{"compound": "Rb2K3PuO6", "space_group": "C2/m", "method": "r2SCAN+U", "magnetisation μ0M [T]": 0.051}
{"compound": "Sr4Sn2N", "space_group": "I41/amd", "method": "DFT-r2SCAN", "magnetisation μ0M [T]": 0.031, "P(EF) [%]": 31}
{"compound": "Ba2PbOsO6", "space_group": "P-1", "method": "DFT-r2SCAN", "magnetisation μ0M [T]": 0.15, "P(EF) [%]": 100}
{"compound": "ZrMnFe", "space_group": "Imma", "method": "DFT-r2SCAN", "magnetisation μ0M [T]": 0.92, "P(EF) [%]": -20}
{"compound": "SnVS3", "space_group": "Pnma", "method": "r2SCAN+rVV10", "magnetisation μ0M [T]": 0.14, "P(EF) [%]": 66}
{"compound": "C12H12EuNaO12", "space_group": "C2221", "method": "r2SCAN+rVV10", "magnetisation μ0M [T]": 0.18}
{"compound": "Li2Mn3SbO8", "space_group": "P-1", "method": "r2SCAN+U", "magnetisation μ0M [T]": 0.30}
{"compound": "FeNi2", "space_group": "I41/amd", "method": "DFT-r2SCAN", "magnetisation μ0M [T]": 1.57, "P(EF) [%]": -71, "experiment": "FeNi2 (alloy, Fm-3m): saturation moment per atom 1.444 μB (2 K, SQUID)"}